tetragonal MgGeSb2 (I-42d, #122) was studied in r2SCAN, where its r2SCAN electronic dielectric constant equals 13.01. cubic TiHf7Ba8O24 (Pm-3m, #221) was studied in r2SCAN, where its r2SCAN electronic dielectric constant equals 4.50. As measured, BPO4 (I-4) has an electronic permittivity of 2.7 (tetragonal I-4, single crystal, in the basal plane, 300 K, FTIR reflectivity). Within r2SCAN, cristobalite-like BPO4 is found to have a r2SCAN electronic dielectric constant of 2.56. tetragonal BeMgS2 (I-42d, #122) was studied in r2SCAN, where its r2SCAN electronic dielectric constant equals 4.36. monoclinic TiSe2O6 (P21/c, #14) was studied in r2SCAN, where its r2SCAN electronic dielectric constant equals 4.39. Within r2SCAN, orthorhombic AcLaO2Te (Cmcm, #63) is found to have a r2SCAN electronic dielectric constant of 5.88. NaSnN (P63mc) was studied in r2SCAN, where its r2SCAN electronic dielectric constant equals 7.44. tetragonal Sr4Ge3O10 (I4/mmm, #139) was studied in r2SCAN, where its r2SCAN electronic dielectric constant equals 4.02.